Computed values

At the r2SCAN shifted to the HSE06 gap + SOC level, monoclinic PbSeO3 [P2_1/c, No. 14] shows a refractive index at 589 nm (at 37° from c) of 2.15, a refractive index at 589 nm (along b) of 2.16 and a refractive index at 589 nm (at 50° from a) of 2.22. Measurements on PbSeO3 (P21/m) find a refractive index of 2.14 (mineral optics).
According to r2SCAN shifted to the HSE06 gap + SOC, monoclinic Ba3Bi2(PO4)4 [C2/c, No. 15] has a refractive index at 589 nm (perpendicular to the bc plane) of 1.80, a refractive index at 589 nm (along c) of 1.86 and a refractive index at 589 nm (along b) of 1.86.
According to r2SCAN+rVV10 shifted to the HSE06 gap, monoclinic SbBO3 [P2_1/c, No. 14] has a refractive index at 589 nm (along b) of 1.94, a refractive index at 589 nm (at 30° from c) of 1.96 and a refractive index at 589 nm (at 13° from a) of 2.03.
According to r2SCAN+rVV10 shifted to the HSE06 gap, chalcopyrite CdGeAs2 has a refractive index at 589 nm (across c) of 4.65 and a refractive index at 589 nm (along c) of 4.79. In experiments on it, the refractive index is 3.5973 (single crystal, at 2400 nm, in the basal plane) and the refractive index is 3.6402 (at 4000 nm, along c, prism).
According to r2SCAN+rVV10 shifted to the HSE06 gap, triclinic C34H30N4S2 [P-1, No. 2] has a refractive index at 589 nm (at 41° from a) of 1.61, a refractive index at 589 nm (at 42° from c) of 2.38 and a refractive index at 589 nm (nearly perpendicular to the ac plane) of 3.03.
According to r2SCAN shifted to the HSE06 gap, Tl4WO5 [I4/m] has a refractive index at 589 nm (across c) of 2.88 and a refractive index at 589 nm (along c) of 2.90.
At the r2SCAN shifted to the HSE06 gap level, tetragonal CaCu2S2 [I4_1/amd, No. 141] shows a refractive index at 589 nm (across c) of 2.63 and a refractive index at 589 nm (along c) of 2.57.
At the r2SCAN shifted to the HSE06 gap + SOC level, monoclinic BiMgS2Cl [C2/m, No. 12] shows a refractive index at 589 nm (at 34° from c) of 2.56, a refractive index at 589 nm (at 34° from a) of 2.95 and a refractive index at 589 nm (along b) of 3.05.
According to r2SCAN shifted to the HSE06 gap, orthorhombic Ga2SiO4F2 [Pnma, No. 62] has a refractive index at 589 nm (along a) of 1.67, a refractive index at 589 nm (along b) of 1.69 and a refractive index at 589 nm (along c) of 1.66.
At the r2SCAN+rVV10 shifted to the HSE06 gap level, orthorhombic Cs2KScAs2 [Ibam, No. 72] shows a refractive index at 589 nm (along a) of 2.67, a refractive index at 589 nm (along b) of 2.79 and a refractive index at 589 nm (along c) of 3.03.
At the r2SCAN shifted to the HSE06 gap level, LiGd4CuO8 [Cmmm] shows a refractive index at 589 nm (along a) of 2.35, a refractive index at 589 nm (along b) of 2.02 and a refractive index at 589 nm (along c) of 2.35.
At the r2SCAN+rVV10 shifted to the HSE06 gap level, Ge3As2Se6 [R-3m] shows a refractive index at 589 nm (across c) of 5.11 and a refractive index at 589 nm (along c) of 6.54.
At the r2SCAN+U+rVV10 shifted to the HSE06 gap level, tetragonal Cs2SrCrCl6 [I4/mmm, No. 139] shows a refractive index at 589 nm (across c) of 1.69 and a refractive index at 589 nm (along c) of 1.67.
According to r2SCAN shifted to the HSE06 gap, monoclinic NaTbP4O12 [P2_1/c, No. 14] has a refractive index at 589 nm (along b) of 1.60, a refractive index at 589 nm (along a) of 1.60 and a refractive index at 589 nm (perpendicular to the ab plane) of 1.63.
According to r2SCAN+U shifted to the HSE06 gap, orthorhombic MgNiTiO(PO4)2 [Pnma, No. 62] has a refractive index at 589 nm (along a) of 1.83, a refractive index at 589 nm (along b) of 1.78 and a refractive index at 589 nm (along c) of 1.82.
At the r2SCAN+rVV10 shifted to the HSE06 gap level, trigonal CsScGeCl6 [P312, No. 149] shows a refractive index at 589 nm (across c) of 1.86 and a refractive index at 589 nm (along c) of 1.79.
According to r2SCAN+rVV10 shifted to the HSE06 gap, triclinic C7H10NO5P [P-1, No. 2] has a refractive index at 589 nm (at 46° from c) of 1.54, a refractive index at 589 nm (at 38° from b) of 1.85 and a refractive index at 589 nm (at 49° from c) of 1.90.
At the r2SCAN+rVV10 shifted to the HSE06 gap level, orthorhombic Ba2CdNpS5 [Cmc2_1, No. 36] shows a refractive index at 589 nm (along a) of 2.51, a refractive index at 589 nm (along b) of 2.47 and a refractive index at 589 nm (along c) of 2.38.
At the r2SCAN shifted to the HSE06 gap level, hexagonal YF3 [P6_3/m, No. 176] shows a refractive index at 589 nm (across c) of 1.52 and a refractive index at 589 nm (along c) of 1.54. Experimentally, YF3 (Pnma) has a refractive index of 1.46 (at 2500 nm).
According to r2SCAN shifted to the HSE06 gap, Sr3Ga10TiO20 [C2/m] has a refractive index at 589 nm (at 7° from a) of 1.82, a refractive index at 589 nm (along b) of 1.84 and a refractive index at 589 nm (nearly perpendicular to the ab plane) of 1.88.
At the r2SCAN shifted to the HSE06 gap level, tetragonal SrBe2AsP [I4mm, No. 107] shows a refractive index at 589 nm (across c) of 3.07 and a refractive index at 589 nm (along c) of 3.38.
According to r2SCAN+rVV10 shifted to the HSE06 gap, orthorhombic Rb2KVS4 [Pmmn, No. 59] has a refractive index at 589 nm (along a) of 2.50, a refractive index at 589 nm (along b) of 2.34 and a refractive index at 589 nm (along c) of 2.31.
According to r2SCAN+U shifted to the HSE06 gap, tetragonal Rb2KMnF6 [I4/m, No. 87] has a refractive index at 589 nm (across c) of 1.48 and a refractive index at 589 nm (along c) of 1.43.
At the r2SCAN+U shifted to the HSE06 gap level, monoclinic Li6MnFe2O6 [C2/m, No. 12] shows a refractive index at 589 nm (along b) of 1.89, a refractive index at 589 nm (at 23° from c) of 1.91 and a refractive index at 589 nm (at 42° from a) of 1.92.